Pt₂NiCuAl₂ in R3m, [1-100], [11-20] shear strain component = +2.25%
functional: PET-OMat-S (machine-learned potential)
lowest optical phonon at the zone centre (negative if imaginary): 58.43 cm⁻¹

WPtAg in P4/nmm, (001) biaxial strain, ε = +1.2%
functional: EAM (force field)
lowest optical phonon at the zone centre (negative if imaginary): 47.84 cm⁻¹

TaRuNiCu in Pmmm
functional: PET-OMat-S (machine-learned potential)
lowest optical phonon at the zone centre (negative if imaginary): 135.6 cm⁻¹

ordered Zn₀.₅Hg₀.₅S in Pmn2₁, +1.5% biaxial (001) strain at constant perpendicular cell length
functional: DFT-PBEsol
lowest optical phonon at the zone centre (negative if imaginary): 21.66 cm⁻¹

ZnTl₂SiP₄ in I-42m
functional: rev-vdW-DF2
lowest optical phonon at the zone centre (negative if imaginary): 51.86 cm⁻¹

CsRb₂I₃ in P-3m1
functional: PET-OMAD-S (machine-learned potential)
lowest optical phonon at the zone centre (negative if imaginary): 33.67 cm⁻¹

chalcopyrite CuTlTe₂, (001) biaxial strain, ε = -1.5%
functional: DFT (r2SCAN)
lowest optical phonon at the zone centre (negative if imaginary): 37.19 cm⁻¹

indium monoselenide in C2/m, (100) biaxial strain, ε = +1.5%
functional: rVV10
remark: doubtful: it relaxed to a cell whose proportions differ from the given one's by over 8%
lowest optical phonon at the zone centre (negative if imaginary): 51.93 cm⁻¹

KAgZrF₆ in P312, at a pressure of 5 GPa
functional: DFT (r2SCAN)
lowest optical phonon at the zone centre (negative if imaginary): -79.42 cm⁻¹
mean electronic relative permittivity: 2.272
long-wavelength refractive index (mean over directions): 1.507
birefringence (extraordinary less ordinary index): -0.071

ZrSiO4 in P63mc
functional: DFT (r2SCAN)
lowest optical phonon at the zone centre (negative if imaginary): 17.62 cm⁻¹

CdSnTeO₆ in P312
functional: BEEF-vdW
lowest optical phonon at the zone centre (negative if imaginary): 104.0 cm⁻¹

ordered Cd₀.₂₅Zn₀.₇₅WO₄ in P2
functional: DFT-PBEsol
lowest optical phonon at the zone centre (negative if imaginary): 69.17 cm⁻¹
mean electronic relative permittivity: 5.327
long-wavelength refractive index (mean over directions): 2.308

CsCo₂P₂ in I4/mmm, uniaxially strained by +1.6% along [001], zero transverse strain
functional: DFT (r2SCAN)
lowest optical phonon at the zone centre (negative if imaginary): 68.77 cm⁻¹

Au₃Sn₆BiSb₂ in C2/m, uniaxially strained by +1.5% along [001], zero transverse strain
functional: PET-OMat-S (machine-learned potential)
lowest optical phonon at the zone centre (negative if imaginary): 44.48 cm⁻¹

ZnSnPAs in R3m
functional: PET-OMAD-S (machine-learned potential)
lowest optical phonon at the zone centre (negative if imaginary): 49.39 cm⁻¹
mean lattice thermal conductivity at 300 K: 16.96 W/(m K)
lattice thermal conductivity across the c axis at 300 K: 20.88 W/(m K)
lattice thermal conductivity along the c axis at 300 K: 9.129 W/(m K)
mean lattice thermal conductivity at 300 K with a single isotope of each element: 17.91 W/(m K)
experimental value: ZnSnPAs (alloy, I-42d): thermal conductivity = 2.3 W/(m K) (300 K, flash thermal diffusivity)

LuCu₄In in F-43m, (001) biaxial strain, ε = +2.4%
functional: PET-MAD-S 1.6 (machine-learned potential)
lowest optical phonon at the zone centre (negative if imaginary): 111.9 cm⁻¹